DFT results

## Ga4 Se3 Te1 (P3̄m1, trigonal), applied [112̄0]–[0001] shear of +2.25%
r2SCAN+D3(BJ) results
calculated VBM–CBM gap: 1.08 eV

## Hg1 O4 S1 (F4̄3m, cubic)
AM05 results
average electron effective mass: 0.43 m0

## platinum palladium nickel silicide PtPdNi₂Si₄ (Pm, monoclinic), (100) in-plane biaxial strain of +2.4%
DFT (PBEsol) results
electronic density of states near the Fermi level (within about 0.4 eV): 0.307 states/eV per atom
energy difference ΔE with respect to the unstrained lattice: 13.91 meV atom⁻¹
mean biaxial stress (tension positive): 6.425 GPa

## Al6 As1 P4 Sb1 (Pm, monoclinic)
PET-MAD-S 1.6+D3(BJ) (machine-learned potential) results
cell volume per atom: 21.9 Å^3/atom

## Mg3PAs (Pmm2)
PET-OMat-S (machine-learned potential) results
formation energy per atom: -0.58 eV atom⁻¹

## scandium indium nitride ScInN₂ (Pm, monoclinic), -1.5% uniaxial deformation along [100]
DFT (PBEsol) results
a: 5.517 Å
lattice constant b: 3.256 Å
lattice parameter c: 7.882 Å
calculated density: 6.607 g/cm³
average nearest-neighbour interatomic distance: 2.239 Å
shortest N–neighbor distance in the first coordination shell: 2.190 Å

## Cd2 S3 Te1 Zn2 (P3m1, trigonal)
DFT (PBE) results
cell volume per atom: 25.3 Å^3/atom

## indium gallium aluminum nitride InGa₅Al₂N₈ (I4̄m2, tetragonal)
GLLB-SC results
calculated smallest valence-to-conduction band gap at the same k-point: 3.022 eV

## yttrium silver fluoride YAgF₄ (R3̄m, rhombohedral)
SevenNet-0 (machine-learned potential) results
C44: 12.10 GPa

## molybdenum chromium nitride Mo₂CrN₃ (Cmc2₁, orthorhombic)
DFT (PBEsol) results
longest Mo bond length in the first coordination shell: 2.180 Å

## anti-K2NiF4-type Sr₄Sb₂O
MACE-MPA-0 (machine-learned potential) results
cell volume per atom: 31.0 Å^3/atom

## Hf1 Lu2 O7 Si1 (Cm, monoclinic)
DFT (PBEsol) results
cell volume per atom: 14.0 Å^3/atom

## yttrium scandium tantalum oxide YScTa₂O₈ (P2, monoclinic), -0.75% uniaxial deformation along [100]
DFT-LDA results
remark: doubtful
average electron effective mass: 3.27 m0

## barium strontium titanium oxide Ba₂SrTi₃O₉ (P4/mmm, tetragonal), +1% uniaxial deformation along [001]
DFT (r2SCAN) results
energy difference ΔE with respect to the unstrained lattice: 1.014 meV atom⁻¹
uniaxial stress σ (positive in tension): 2.562 GPa

## anatase-type ZrO₂
DFT (PBEsol) results
average electron effective mass: 0.61 m0

## barium lead titanium oxide BaPbTi₂O₆ (Pmm2, orthorhombic)
SevenNet-0 (machine-learned potential) results
formation energy per atom: -2.74 eV atom⁻¹

## lead oxide PbO, two-dimensional crystal
PET-OMAD-S (machine-learned potential) results
maximum zone-centre vibrational frequency of the computational cell: 441.2 1/cm

## C2 Mg1 O6 Rb2 (R3̄m, rhombohedral)
DFT (PBEsol) results
average electron effective mass: 1.22 m0

## Hf1 S7 Se1 Sn3 (Pm, monoclinic), +1% uniaxial deformation along [100]
SevenNet-0+D3(BJ) (machine-learned potential) results
energy difference ΔE with respect to the unstrained lattice: 0.590 meV atom⁻¹
uniaxial stress σ (positive in tension): 0.855 GPa

## lanthanum lead carbide La₅Pb₃C (P6₃/mcm, hexagonal)
DFT (r2SCAN) results
remark: doubtful
electronic density of states near the Fermi level (within about 0.4 eV): 0.693 states/eV per atom

## Bi1 Nb2 S4 Sb1 (P3̄m1, trigonal), keeping the BiNb₂AsS₄ lattice
DFT (PBE) results
average nearest-neighbour interatomic distance: 2.534 Å
mean distance between the antimony site and the 2 closest atoms: 2.691 Å

## C1 Ge7 (C2/m, monoclinic), (001) in-plane biaxial strain of +1.5%
DFT-LDA results
electronic density of states near the Fermi level (within about 0.4 eV): 0.103 states/eV per atom
energy difference ΔE with respect to the unstrained lattice: 5.100 meV atom⁻¹
mean biaxial stress (tension positive): 2.615 GPa

## wurtzite ZnSe (P63mc)
DFT (PBEsol) results
calculated VBM–CBM gap: 1.27 eV
observed: band gap = 2.87 eV (single crystal, 15 K, optical transmission)

## Sn4NF4Cl (Cm)
rVV10 results
average electron effective mass: 0.42 m0

## bismuth sulfide Bi₂S₃, two-dimensional crystal, uniaxial Δa/a0 = +3%, with a the shortest lattice vector
PET-MAD-S 1.6 (machine-learned potential) results
energy difference ΔE with respect to the unstrained lattice: 4.492 meV atom⁻¹
uniaxial stress as force per unit width (positive for tension): 1.710 N/m

## zirconium chloride ZrCl (R3̄m, rhombohedral)
PBE+D3(BJ) results
a: 3.402 Å
lattice parameter c: 26.54 Å
calculated density: 4.743 g/cm³
average nearest-neighbour interatomic distance: 2.624 Å
observed: a = 3.421, c = 26.693 Å (Guinier X-ray powder diffraction)

## magnesium indium hafnium oxide MgIn₂HfO₆ (P3̄m1, trigonal), +0.75% uniaxial deformation along [112̄0]
r2SCAN+D3(BJ)-ATM results
mean clamped-ion dielectric constant: 4.348
directionally averaged long-wavelength refractive index: 2.085

## Mo1 Se2 Te2 Ti1 (P3m1, trigonal)
r2SCAN+D3(BJ) results
remark: doubtful
electronic density of states near the Fermi level (within about 0.2 eV): 0.180 states/eV per atom

## Fe-Co-Pd compound FeCoPd (P3m1, trigonal), +2% strain along the [0001] axis, no transverse cell relaxation
AM05 results
electronic density of states near the Fermi level (within about 0.2 eV): 1.252 states/eV per atom
average Fermi velocity: 2.328 10⁵ m/s
degree of spin polarisation around EF: -73.81 %
maximum site-projected spin moment: 2.716 μ_B

## AgAu2Sn (Pmm2), +3.6% uniaxial strain along [010]
WC results
electronic density of states near the Fermi level (within about 0.2 eV): 0.294 states/eV per atom

## Mg1 O4 Si1 Zn1 (Imma, orthorhombic)
DFT (PBEsol) results
longest O bond length in the first coordination shell: 1.671 Å

## C1 Ca3 Te1 (Pm3̄m, cubic), -1.5% uniaxial deformation along [001]
TPSS results
cell volume per atom: 25.2 Å^3/atom